Calculated properties

* Na2Si2O5 [Ccc2, #37]: DFT-r2SCAN lattice constant a 6.400 Å, lattice constant b 15.56 Å, lattice constant c 4.942 Å, density 2.458 g/cm³, mean distance to the nearest neighbour 1.760 Å, shortest distance from O to its first shell of neighbours 1.587 Å; vs observed: Na2Si2O5 (amorphous): density = 2.486 g/cm³
* AlB5N3P3 [Amm2, #38], 6 GPa: PBE+D3(BJ) lattice constant a 5.778 Å, lattice constant b 2.763 Å, lattice constant c 16.04 Å, density 2.801 g/cm³, mean distance to the nearest neighbour 1.607 Å, shortest distance from P to its first shell of neighbours 1.749 Å
* PbHg3SeTe3 [P4/mmm], at 3 GPa: DFT-PBEsol lattice constant a 5.982 Å, lattice constant c 5.874 Å, density 10.04 g/cm³, mean distance to the nearest neighbour 2.937 Å, shortest distance from Se to its first shell of neighbours 2.937 Å, longest distance from Se to its first shell of neighbours 2.991 Å
* HfZrS2TeSe [Pm]: PBE+D3(BJ) lattice constant a 6.408 Å, lattice constant b 3.713 Å, lattice constant c 12.43 Å, density 6.074 g/cm³, mean distance to the nearest neighbour 2.614 Å, β of the conventional cell 91.89 °
* Pt2Pd3Ge2Si3 [P3m1, #156], 2.5 GPa: DFT-r2SCAN lattice constant a 3.662 Å, lattice constant c 14.25 Å, density 9.420 g/cm³, mean distance to the nearest neighbour 2.448 Å, shortest distance from Si to its first shell of neighbours 2.307 Å, longest distance from Si to its first shell of neighbours 2.806 Å
* Y2CoAgBi2 [R3m], -2% biaxial strain in the (0001) plane: DFT-PBEsol lattice constant a 4.552 Å, lattice constant c 23.08 Å, density 9.173 g/cm³, mean distance to the nearest neighbour 2.734 Å, shortest distance from Ag to its first shell of neighbours 2.858 Å, longest distance from Ag to its first shell of neighbours 3.015 Å
* GeSb2STe3, sheet: DFT (LDA) lattice constant a 4.069 Å, mean distance to the nearest neighbour 2.853 Å, height between the outermost atoms 10.35 Å
* MoSSe, isolated sheet: DFT-PBEsol lattice constant a 3.204 Å, mean distance to the nearest neighbour 2.435 Å, height between the outermost atoms 3.224 Å
* RbVO2F2 [Pnma, #62]: PBE+U lattice constant a 8.348 Å, lattice constant b 6.767 Å, lattice constant c 8.441 Å
* zinc antimonide Zn3Sb2 [Pn-3m, #224]: DFT-r2SCAN lattice constant a 6.280 Å, density 5.896 g/cm³, mean distance to the nearest neighbour 2.719 Å; vs observed: Zn3Sb2 (phase not stated): density = 6.327 g/cm³
* tantalum niobium tungsten carbide TaNbWC3 [P3m1, #156], uniaxial strain ε = -2.25% along [0001]: DFT-r2SCAN lattice constant a 3.161 Å, lattice constant c 7.505 Å, density 12.63 g/cm³, mean distance to the nearest neighbour 2.202 Å, shortest distance from W to its first shell of neighbours 2.179 Å, longest distance from W to its first shell of neighbours 2.198 Å
* niobium tungsten titanium oxide NbWTi2O8 [Pm, #6], biaxial ε_∥ = -1.5%, (001) plane: DFT-r2SCAN lattice constant a 4.692 Å, lattice constant b 2.856 Å, lattice constant c 9.692 Å, density 6.399 g/cm³, mean distance to the nearest neighbour 1.944 Å, shortest distance from W to its first shell of neighbours 1.925 Å
* PbCaSb4O12 [P-31m, #162], uniaxial strain ε = +2% along [1-100]: DFT-PBEsol lattice constant a 5.353 Å, lattice constant c 10.32 Å, density 6.092 g/cm³, mean distance to the nearest neighbour 2.049 Å, shortest distance from Ca to its first shell of neighbours 2.390 Å, longest distance from Ca to its first shell of neighbours 2.410 Å
* CoIr2 intermetallic [P-3m1, #164]: DFT-PBEsol lattice constant a 2.663 Å, lattice constant c 6.355 Å, density 18.87 g/cm³, mean distance to the nearest neighbour 2.562 Å, shortest distance from Co to its first shell of neighbours 2.562 Å, longest distance from Co to its first shell of neighbours 2.663 Å
* MoReS2Se2 [Cm, #8], uniaxial strain ε = -2.4% along [010]: PBE+D3(BJ) (remark: doubtful: the cells may differ in a second way, such as a distortion that only some of them made, so their differences needn't come from the stated change) lattice constant a 25.55 Å, lattice constant c 5.570 Å, density 7.776 g/cm³, mean distance to the nearest neighbour 2.429 Å, shortest distance from Mo to its first shell of neighbours 2.391 Å, longest distance from Mo to its first shell of neighbours 2.570 Å
* M'-YTaO4 [P2/c], -1.5% biaxial strain in the (001) plane: DFT-PBEsol lattice constant a 5.028 Å, lattice constant b 5.341 Å, lattice constant c 5.339 Å, density 7.783 g/cm³, mean distance to the nearest neighbour 1.973 Å, shortest distance from Ta to its first shell of neighbours 1.869 Å; vs observed: YTaO4 (M' monoclinic, P2/c): a = 5.295, b = 5.46, c = 5.108 Å (300 K, P2/a setting, powder XRD, on the paper's own axes), density = 7.55 g/cm³ (lightly doped phosphor)
* Ge2ZrTiO6 [Pmm2, #25], 6 GPa: DFT-PBEsol lattice constant a 3.809 Å, lattice constant b 7.567 Å, lattice constant c 4.262 Å, density 5.141 g/cm³, mean distance to the nearest neighbour 1.934 Å, shortest distance from Ti to its first shell of neighbours 1.717 Å
* La2CrN2O2 [P-6m2, #187], 3 GPa: DFT-PBEsol lattice constant a 3.410 Å, lattice constant c 9.651 Å, density 6.660 g/cm³, mean distance to the nearest neighbour 2.148 Å
* In2Ga2Se3Te [P3m1, #156], biaxial ε_∥ = -4.5%, (0001) plane: PBE+D3(BJ) lattice constant a 3.789 Å, lattice constant c 16.95 Å, density 5.780 g/cm³, mean distance to the nearest neighbour 2.566 Å, shortest distance from Ga to its first shell of neighbours 2.485 Å, longest distance from Ga to its first shell of neighbours 2.611 Å
* Ru2Cl3Br3 [Pm], +0.5% biaxial strain in the (001) plane: PBE+D3(BJ) lattice constant a 6.328 Å, lattice constant b 5.760 Å, lattice constant c 10.82 Å, density 4.615 g/cm³, mean distance to the nearest neighbour 2.413 Å, shortest distance from Ru to its first shell of neighbours 2.360 Å
* CrMn3O8 [C2/m], +0.8% uniaxial strain along [001]: DFT-PBE lattice constant a 8.818 Å, lattice constant b 5.763 Å, lattice constant c 4.467 Å, density 5.045 g/cm³, mean distance to the nearest neighbour 1.892 Å, shortest distance from Cr to its first shell of neighbours 1.901 Å
* NbNi9Al2 intermetallic [P4/mmm, #123]: DFT-PBE lattice constant a 3.613 Å, lattice constant c 10.68 Å
* PtBi2 intermetallic [I4/mmm, #139], biaxial ε_∥ = +1%, (001) plane: PBE+D3(BJ) lattice constant a 3.428 Å, lattice constant c 12.47 Å, density 13.89 g/cm³, mean distance to the nearest neighbour 2.976 Å, shortest distance from Bi to its first shell of neighbours 2.976 Å, longest distance from Bi to its first shell of neighbours 2.976 Å; vs observed: unstrained PtBi2 (pyrite, Pa-3): density = 13.526 g/cm³ (298 K)
* lithium iron fluoride LiFeF3 [Cmc21, #36], biaxial ε_∥ = +2.4%, (001) plane: DFT (LDA) lattice constant a 2.783 Å, lattice constant b 15.17 Å, lattice constant c 4.743 Å, density 3.973 g/cm³, mean distance to the nearest neighbour 1.924 Å, shortest distance from F to its first shell of neighbours 1.860 Å